First-principles data

Compound  Space group  Case  Method  Remark  Result  expt.
Ru$_2$MoCrN$_4$  P$\bar{6}$m2, no. 187  -  DFT-PBEsol  -  theoretical band-gap energy 0.00 eV  -
Ag$_2$NiRhAl$_2$  P4mm, no. 99  under 5 GPa pressure  DFT-r2SCAN  -  a-axis length 2.912 Å; cell parameter along the c axis 19.69 Å; crystal density 8.575 g/cm3; mean NN distance 2.572 Å; average first-shell bond length around the Ag site 2.838 Å  -
nickel digermanide  C2/m, no. 12  +3% axial strain in the [100] direction  PET-OMat-S (machine-learned potential)  -  cell volume per atom 15.6 A^3/atom  -
W2P3  C2/m  -  DFT-HSE06  -  mean density of states in a window of roughly ±0.2 eV centred on E$_F$ 0.228 states/eV per atom  -
tetragonal CrTeO6  P4/mmm  -  DFT-r2SCAN  -  mean density of states in a window of roughly ±0.2 eV centred on E$_F$ 0.234 states/eV per atom  -
Mn2Ir2Co2GaSi  P-4m2  -  DFT-PBEsol  -  cell volume per atom 12.3 A^3/atom  -
VTiSe3Te  Cm  -  OFR2  -  degree of spin polarisation around E$_F$ 63.77 %; maximum local spin moment 1.367 Bohr magnetons  -
GeS2  I-42d  +1% biaxial strain in the (100) plane  DD-RSH-CAM  -  theoretical band-gap energy 4.50 eV  unstrained GeS2 (phase not stated): band gap 3.4 eV
Ga2Al2Se3S  P3m1  at 4 GPa  HSE06@PBE  -  theoretical minimum vertical band gap 2.394 eV  -
Hg2CuTi-type Mn$_2$CoGe  -  (001)-plane biaxial strain: -2.25%  DFT (LDA)  -  orbital contribution to the magnetic moment of the most magnetic element 0.012 Bohr magnetons; elastic strain energy 6.040 meV per atom; average of the two in-plane principal stresses (tension taken as positive) -3.994 GPa  -
Pd4Ni3Ga  I4/mmm  -  MS-PBEl  -  magnetization M 0.39 Bohr magnetons per atom  -
Y$_3$Ta$_2$N$_5$O$_2$  I4/mmm, no. 139  under 5 GPa pressure  DFT-r2SCAN  doubtful  directional harmonic mean hole mass ⟨1/m$_h$*⟩⁻¹ 0.250 mₑ  -
Co$_3$Pd  Pmmn, no. 59  at the lattice parameters of Co$_3$Ni  DFT-HSE06  -  magnetization M 1.49 Bohr magnetons per atom  -
Sn$_2$ZrS$_4$Te$_2$  P$\bar{3}$m1, no. 164  under 4 GPa pressure  r²SCAN+rVV10  -  cell volume per atom 23.6 A^3/atom  -
Li$_2$Ba$_7$Sn$_2$P$_{12}$O$_{40}$  P$\bar{1}$, no. 2  -  evGW0@r²SCAN  -  theoretical minimum vertical band gap 6.934 eV  -
HgMn3S2Te2  R3m  -  DFT-PBEsol  -  magnetization M 1.82 Bohr magnetons per atom  -
Ga4PAs3  Amm2  -  DFT-r2SCAN  -  a-axis length 3.967 Å; b 7.937 Å; cell parameter along the c axis 11.22 Å; crystal density 5.025 g/cm3; mean NN distance 2.409 Å  -
B$_5$P$_2$AsSb$_2$  R3m, no. 160  R3m ordering, 12% unlike pairs  DFT-HSE06  -  heat of formation 0.04 eV/atom  -
Ti$_2$VAu  P4/mmm, no. 123  -  PBEsol+SOC  doubtful: it includes the strain energy of another functional's geometry  heat of formation -0.28 eV/atom  -
HgZn$_3$Se$_4$  I$\bar{4}$2m, no. 121  -  DFT-r2SCAN  -  lowest q = 0 optical phonon frequency ν$_{opt}$ (minus sign if imaginary) 44.84 cm^-1  -
PN$_2$Cl$_5$  P1, no. 1  -  r²SCAN+D4  -  heat of formation -0.57 eV/atom  -
Ta$_2$Se  P4/nmm, no. 129  (001)-plane biaxial strain: -1%  r²SCAN+D3(BJ)  -  a-axis length 3.331 Å; cell parameter along the c axis 9.993 Å; crystal density 13.21 g/cm3; mean NN distance 2.704 Å; shortest Se–X distance (X in the first shell) 2.651 Å; first-shell Se bond distance (max.) 2.856 Å  unstrained Ta2Se (P4/nmm): a = 3.375, c = 9.832 Å (diffraction)
MnPt$_2$Ni$_5$  Cmmm, no. 65  at the lattice parameters of MnFe$_2$Ni$_5$  SCAN  -  magnetization M 0.96 Bohr magnetons per atom  -
MgSc2Se4  P-42m  -  MS-B86bl  -  m$_e$* 1.73 mₑ  -
BaCoGa6  P4/mmm  -  DFT-r2SCAN  -  crystal density 6.686 g/cm3; mean NN distance 2.630 Å; a-axis length 4.304 Å; cell parameter along the c axis 8.240 Å; mean distance d$_{avg}$ of the 8 nearest atoms from the Co site 2.503 Å  -
Li6MoO6  R-3  -  B1WC  -  theoretical band-gap energy 4.14 eV  -
Pb4Sn3S2Te5  Cm  -  DFT-PBEsol  doubtful: the gap is so narrow that the bands may be crossed or inverted  theoretical minimum vertical band gap 0.141 eV  -
Nb3TiSi2Sn2  P3m1  -  optB88-vdW  -  theoretical band-gap energy 0.00 eV  -
Ca$_4$ZnO$_5$  I4, no. 79  under biaxial strain of +1.5% in the (001) plane, other dimensions fixed  HSE06+BSE  -  refractive index at 589 nm including excitonic effects 2.064  -
Ta2MoSe4Te2  P-6m2  -  DFT-HSE06  doubtful: it includes the strain energy of another functional's geometry  heat of formation -0.73 eV/atom  -
FrRb$_2$NbTe$_4$  I$\bar{4}$2m, no. 121  -  PET-MAD-S 1.6 (machine-learned potential)  -  heat of formation -1.00 eV/atom  -
Bi2OS2  P4/nmm  at 2 GPa  HSE06+D3  -  cell volume per atom 21.0 A^3/atom  -